DFT results

## AlFeCrHf(1 1 0) surface (space group F-43m), d_slab = 6.5 Å
r²SCAN results
remark: doubtful: the cell isn't fully relaxed
net spin moment: 1.23 μB per atom

## NiHfSi2 (space group P4/nmm), Ag_Ni center, 1/8 substitution
r²SCAN results
a: 3.683 Å
cell length c: 8.848 Å
⟨d⟩ from the doped site to its 12 NNs: 2.685 Å
relative change in volume per atom: 1.600 %

## Zn2Pd9V (space group P4/mmm), neutral Va_Zn center, 48-site supercell, all Δμ = 0 relative to the elemental phases
r²SCAN+SOC results
remark: doubtful: it includes the strain energy of another functional's geometry
formation energy E_f: 2.58 eV

## HgTeSe2 (space group C2/m), neutral Hg_Te center, cell size N_atoms = 36
RS-DDH results
computed widest gap in the density of states around E_F: 0.682 eV
computed HOMO-LUMO gap: 0.682 eV

## HfTe (space group P4/nmm)
r²SCAN+D3(BJ) results
average DOS within approximately ±0.4 eV of the Fermi level: 0.600 states/eV per atom

## Sc6GeTe5 (space group C2/m), (010) surface, 18.3 Å film
HSE06 results
average DOS within approximately ±0.2 eV of the Fermi level: 0.489 states/eV per atom

## Zr3Ti2N5 (space group C2/m), Hf substituting for Zr (site 1 of 2), 1 in 15
HSE06 results
average DOS within approximately ±0.4 eV of the Fermi level: 0.302 states/eV per atom

## stannite Cu2CdSiTe4 (space group I-42m), Ge substituting for Te, 1 in 16
r²SCAN results
a: 6.109 Å
cell length c: 11.84 Å
⟨d⟩ from the doped site to its 4 NNs: 2.447 Å
relative change in volume per atom: -1.348 %

## Al2Ca2O5 (space group Ima2)
r²SCAN results
remark: doubtful
harmonic mean of the directional hole effective masses: 1.296 mₑ

## Al2S2Se (space group C2/m)
HSE06+D3 results
computed lowest direct bandgap: 3.186 eV
harmonic mean of the directional hole effective masses: 0.620 mₑ

## AlIr2Mg2(1 0 0) surface (space group Immm), d_slab = 7.8 Å
r²SCAN results
average DOS within approximately ±0.2 eV of the Fermi level: 0.629 states/eV per atom

## Al4NP2As (space group Pmm2), In_Al center (site 2 of 4), 1/16 substitution
r²SCAN results
a: 3.745 Å
lattice parameter b: 3.746 Å
cell length c: 10.32 Å
⟨d⟩ from the doped site to its 4 NNs: 2.513 Å
relative change in volume per atom: 1.386 %

## Ag6CaSr2 (space group P6/mmm)
PET-OMAD-S (machine-learned potential) results
lowest q = 0 optical phonon frequency ν_opt (minus sign if imaginary): 45.45 cm-1

## wolframite-type TaGaO4, Y_Ta center, 1/4 substitution
DD-r²SCANH results
computed widest gap in the density of states around E_F: 4.054 eV
computed HOMO-LUMO gap: 1.065 eV
total spin magnetic moment of the cell: 2 Bohr magnetons
largest atomic spin magnetic moment: 0.667 Bohr magnetons
expt.: undoped TaGaO4 (P2/c): band gap = 4.61 eV (powder, diffuse reflectance)

## Ni9Ti2Y (space group R-3m)
r²SCAN results
incompressibility: 186 GPa

## TlMnSbI6 (space group P312), (11-20) surface, 15.0 Å film
r²SCAN results
surface energy per unit area: 0.11 J m-2